First-principles data

1. Ti4GeC2S (P-6m2): PBEsol lowest optical phonon at the zone centre (negative if imaginary) 110.2 cm⁻¹, resistivity from phonons at 300 K (in the basal plane) 24.43 μΩ cm, electron-phonon coupling constant λ 0.317, electrons' mean free path at 300 K 7.631 nm
2. Nb-Ni-Ga compound NbNi4Ga (C2/m), (010) in-plane biaxial strain of +1%: r²SCAN longest distance from Ni to its first shell of neighbours 2.770 Å, strain normal to the (010) plane -1.403 %
3. carbon subsulfide (Cmce): HSE06+D3 lattice constant a 6.561 Å, lattice constant b 5.295 Å, lattice constant c 13.47 Å, density 1.421 g/cm³, mean distance to the nearest neighbour 1.380 Å, shortest distance from S to its first shell of neighbours 1.542 Å
4. Mn3HgTe4 (P1), -1.5% uniaxial strain along [010]: HSE12s calculated band gap 1.94 eV
5. Sc2GeSe (R-3m), +1.12% shear, axes [0001] and [1-100]: LDA density of states within about 0.2 eV of the Fermi level 0.252 states/eV per atom, mean Fermi velocity 5.036 10⁵ m/s, energy relative to the unstrained cell 0.581 meV/atom, shear stress 0.854 GPa
6. PbCoCu2O4 (lead cobalt copper oxide) (P4/mmm): PBEsol density 7.199 g/cm³, mean distance to the nearest neighbour 1.971 Å, lattice constant a 5.481 Å, lattice constant c 3.510 Å, mean distance from the Pb site to its 8 nearest neighbours 2.689 Å
7. Cu2Sb-type manganese aluminum germanide (P4/nmm), (110) in-plane biaxial strain of +2%: HSE06 calculated band gap 0.00 eV [measured: unstrained MnAlGe (P4/nmm): band gap 0 eV (metallic, no gap)]
8. CaMgSe2 (R-3m): LDA lowest optical phonon at the zone centre (negative if imaginary) 121.4 cm⁻¹
9. Y4Te3Se5 (Fmm2): HSE06 formation energy -1.58 eV/atom
10. KRhSe2 (potassium rhodium selenide) (R-3m): MACE-MPA-0 (machine-learned potential) lowest optical phonon at the zone centre (negative if imaginary) 96.79 cm⁻¹
11. GaAl2N3 (gallium aluminum nitride) (C222): PBEsol formation energy -1.20 eV/atom
12. yttrium pyrogermanate (C2/m), (001) in-plane biaxial strain of -1%: DD-RSH-CAM calculated smallest direct gap 8.014 eV
13. BaZnGe (barium zinc germanide) (P63/mmc): PBEsol (remark: doubtful) resistivity at 300 K 71.8 μΩ cm
14. Lu4N2O3 (C2/m): PBEsol hole mass (harmonic mean over directions) 2.173 m_e, shear modulus (Hill average) 68.19 GPa, Young's modulus (Hill average) 175.0 GPa, Poisson's ratio (Hill average) 0.283, longitudinal speed of sound in a polycrystal 4.740 km/s
15. Mg-Hf-Au compound MgHf2Au3 (P4/mmm): HSE06 formation energy -0.47 eV/atom
16. Lu2N (lutetium nitride) (R-3m): HISS density of states within about 0.2 eV of the Fermi level 0.614 states/eV per atom
17. CSi9 (I-4): GFN1-xTB (tight binding) volume 19.3 Å³/atom
18. ZrHfNbN3 (zirconium hafnium niobium nitride) (P3m1), (0001) in-plane biaxial strain of -2.25%: HSE06 (remark: doubtful) energy relative to the unstrained cell 18.48 meV/atom
19. Co-Ru-Sn compound Co2RuSn (Fm-3m): PBEsol volume 13.5 Å³/atom
20. RbKCaSnO4 (P2/m): r²SCAN (remark: without LO-TO splitting) highest zone-center phonon 533 cm-1
21. CsAuMgTe2 (cesium gold magnesium telluride) (Cmme): HSE06 lowest optical phonon at the zone centre (negative if imaginary) 16.64 cm⁻¹
22. Gd-Pd-In compound GdPd2In (Immm): MVS density of states within about 0.4 eV of the Fermi level 0.554 states/eV per atom, spin polarisation near the Fermi level 1.83 %, largest spin moment on one atom 6.851 μB
23. CaCdCu4O6 (Pmm2): PBEsol+D3(BJ) calculated band gap 0.00 eV
24. 1T-SnSe2 (P-3m1), +2.25% uniaxial strain along [1-100], other dimensions held: GW (G₀W₀@HSE06) calculated smallest direct gap 1.898 eV [measured: unstrained SnSe2 (CdI2 type, P-3m1): smallest direct gap 1.97 eV (single crystal, 77 K, allowed direct transitions, optical absorption edge)]